First-principles data

GaSnO$_{3}$ [P$\bar{3}$1m] by GGA-PBEsol => average volume per atom 14.7 Å^3/atom
TiNb$_{2}$C$_{2}$ [R$\bar{3}$m] by r²SCAN => average volume per atom 12.5 Å^3/atom
SrMg3Si4O12 [C2] by r²SCAN => average volume per atom 11.1 Å^3/atom
c-boron nitride by r²SCAN => average volume per atom 5.9 Å^3/atom; vs measured: volume 5.91 Å³/atom (diffraction)